First-principles data

Calculations on intermetallic V$_3$MoCu$_4$Al$_4$ in #107 with r2SCAN+SOC yield a volume per atom of 13.5 Å³/atom.
With HSE06@PBE, we obtain for cubic perovskite CsCdCl$_3$ (+4.5% biaxial strain in the (001) plane, other dimensions held) a calculated minimum direct energy gap of 3.221 eV. In the lab, unstrained CsCdCl3 (P63/mmc) shows an optical gap of 4.75 eV (optical absorption).
Calculations on SiTe$_2$F$_5$ in #12 with r2SCAN+D3(BJ) yield a formation enthalpy of -2.39 eV/atom.
Calculations on Ga$_3$AlNP$_3$ in #25 with HSE yield a calculated band gap of 1.50 eV.